First-principles data

* orthorhombic Lu2Ni2Al (112) surface (space group Immm, no. 71), spin polarization neglected: r2SCAN+rVV10 work function 3.85 eV
* orthorhombic HfIrCu (121) surface (space group Imma, no. 74): r2SCAN work function 4.41 eV
* tetragonal Ti2Ga5 (110) surface (space group P4/mbm, no. 127): r2SCAN work function 4.56 eV
* trigonal Tm3Mg2Al (10-14) surface (space group P-3m1, no. 164): r2SCAN work function 3.34 eV
* rhombohedral MnCo2Al4 (01-12) surface (space group R-3m, no. 166): r2SCAN work function 4.15 eV
* cubic Hf2TcOs (111) surface (space group Fm-3m, no. 225): r2SCAN work function 3.68 eV
* orthorhombic Ca3Ir (031) surface (space group Pnma, no. 62): r2SCAN work function 2.96 eV
* orthorhombic MgAlSi (101) surface (space group Pnma, no. 62): PBEsol work function 3.79 eV
* Dy4As3S (space group I4/mmm), (100) surface: r2SCAN work function 3.30 eV
* tetragonal Ti2CoRh (212) surface (space group P4/mmm, no. 123): r2SCAN work function 3.78 eV
* Ta5As4 (space group I4/m), (210) surface: r2SCAN work function 3.88 eV
* tetragonal Tm2PbTe (101) surface (space group I4_1/amd, no. 141): r2SCAN+rVV10 work function 3.58 eV
* cubic Ti6HgBi (111) surface (space group Pm-3, no. 200): r2SCAN work function 3.60 eV
* C49 ZrSi2 (151) surface: r2SCAN work function 4.17 eV [experiment: ZrSi2 (Cmcm): work function = 3.8 eV (298 K)]
* cubic Ti2VPd (331) surface (space group Fm-3m, no. 225): r2SCAN work function 3.91 eV
* monoclinic Y2Bi2O (20-1) surface (space group C2/m, no. 12): r2SCAN+rVV10 work function 4.88 eV
* cubic LaB6 (111) surface (space group Pm-3m, no. 221): r2SCAN work function 3.81 eV [experiment: work function = 2.8 eV (single crystal, (111) face, 300 K, field-emission retarding potential)]
* tetragonal LaTh4N5 (310) surface (space group I4/m, no. 87): r2SCAN+rVV10 work function 2.50 eV
* monoclinic Zr3ZnGa3 (312) surface (space group C2/m, no. 12): r2SCAN work function 4.03 eV
* monoclinic RuVTe3 (100) surface (space group P2_1/m, no. 11): r2SCAN+rVV10 work function 4.73 eV
* monoclinic SrPd3Bi2 (20-1) surface (space group C2/m, no. 12): r2SCAN work function 2.88 eV
* trigonal Sc2AlH2 (10-10) surface (space group P-3m1, no. 164): r2SCAN work function 3.46 eV
* ThIr3 (space group Pm-3m), (221) surface: r2SCAN work function 3.88 eV
* orthorhombic Ca2Pd3Au4 (001) surface (space group Fmmm, no. 69): r2SCAN work function 4.47 eV
* tetragonal BaMg11 (112) surface (space group I4_1/amd, no. 141): r2SCAN work function 3.48 eV
* Ti3Ta2B6 (space group Cmmm), (131) surface: r2SCAN work function 4.26 eV
* monoclinic Hf4ZrC4 (31-2) surface (space group C2/m, no. 12): r2SCAN work function 3.47 eV
* hexagonal Li2Sc3Pt3 (11-20) surface (space group P6_3/mcm, no. 193): r2SCAN work function 2.95 eV
* LaPd2In2 (space group P21/m), (100) surface: r2SCAN work function 3.92 eV
* orthorhombic V2Cr2C3 (130) surface (space group Cmcm, no. 63): r2SCAN work function 4.34 eV
* rhombohedral Sc3Rh4Ga (11-20) surface (space group R-3m, no. 166): r2SCAN work function 4.07 eV
* orthorhombic Y2Ru2Ga (112) surface (space group Immm, no. 71): r2SCAN work function 3.67 eV